{"formula": "TiCl₂", "sg": "Fm3̄m", "xc": "DFT (PBEsol)", "bulk modulus [GPa]": 66}
{"formula": "Ru2Cu5Al5", "sg": "R3", "xc": "PET-OMat-S (machine-learned potential)", "bulk modulus [GPa]": 132}
{"formula": "NbWSi", "sg": "P6̄2m", "xc": "PET-OMat-S (machine-learned potential)", "bulk modulus [GPa]": 222}
{"formula": "Ge2BiInS5", "sg": "P3m1", "xc": "rVV10", "bulk modulus [GPa]": 42}
{"formula": "Mg₂SnTe₃", "sg": "Immm", "xc": "DFT (PBEsol)", "bulk modulus [GPa]": 49}
{"formula": "HfPdS₄", "sg": "P2/m", "xc": "r²SCAN+rVV10", "bulk modulus [GPa]": 39}
{"formula": "YLuSi₂O₇", "sg": "C2", "xc": "MACE-MPA-0 (machine-learned potential)", "bulk modulus [GPa]": 142}
{"formula": "Ga₂Al₄NAs₅", "sg": "P3m1", "xc": "GFN1-xTB (tight binding)", "bulk modulus [GPa]": 68}
{"formula": "B3 BeSe", "xc": "r²SCAN+D4", "bulk modulus [GPa]": 82, "experiment": "bulk modulus 92.2 GPa (zinc blende (B3), powder, 300 K)"}
{"formula": "CoRuCu", "sg": "P3m1", "xc": "MACE-MPA-0 (machine-learned potential)", "bulk modulus [GPa]": 195}
{"formula": "NbWSi₄", "sg": "F222", "xc": "PET-OMat-S (machine-learned potential)", "bulk modulus [GPa]": 187}
{"formula": "LiAgCu", "sg": "Imma", "xc": "DFT (PBEsol)", "bulk modulus [GPa]": 79}
{"formula": "MoGeSi", "sg": "I4mm", "xc": "SevenNet-0 (machine-learned potential)", "bulk modulus [GPa]": 190}
{"formula": "Zr₂Tl₃Al₃", "sg": "P4̄m2", "xc": "PET-OMAD-S (machine-learned potential)", "bulk modulus [GPa]": 83}
{"formula": "PtCo5Si3", "sg": "Amm2", "xc": "PET-OMat-S (machine-learned potential)", "bulk modulus [GPa]": 186}
{"formula": "β-CuCl", "xc": "SevenNet-0 (machine-learned potential)", "bulk modulus [GPa]": 60, "experiment": "CuCl (sphalerite, F-43m): bulk modulus 39.3 GPa"}
{"formula": "TaRu₃O₈", "sg": "Cmmm", "xc": "GFN1-xTB (tight binding)", "remark": "doubtful: it relaxed to a cell whose proportions differ from the given one's by over 8%", "bulk modulus [GPa]": 157}
{"formula": "BeY₃PS₄", "sg": "P4̄3m", "xc": "PET-OMat-S (machine-learned potential)", "bulk modulus [GPa]": 71}
{"formula": "NaSn3", "sg": "Pm-3m", "xc": "DFT (PBEsol)", "bulk modulus [GPa]": 44}
{"formula": "SrMg₄Ti", "sg": "P6̄m2", "xc": "SevenNet-l3i5 (machine-learned potential)", "bulk modulus [GPa]": 31}
{"formula": "TaRuIrCo", "sg": "Pmmm", "xc": "MACE-MPA-0 (machine-learned potential)", "bulk modulus [GPa]": 298}
{"formula": "Hf2AgCd", "sg": "P4mm", "xc": "PET-OMAD-S (machine-learned potential)", "bulk modulus [GPa]": 97}
{"formula": "LaMnCrGe₂", "sg": "I4̄m2", "xc": "PET-OMat-S (machine-learned potential)", "remark": "not the ground state", "bulk modulus [GPa]": 77}
{"formula": "fcc Cu", "xc": "DFT (PBE)", "bulk modulus [GPa]": 139, "experiment": "bulk modulus 140 GPa (fcc)"}